Computed values

crystal	method	average volume per atom [Å³ per atom]	observed
orthorhombic rhenium dioxide	r²SCAN	10.4	volume 10.41 Å³/atom (diffraction)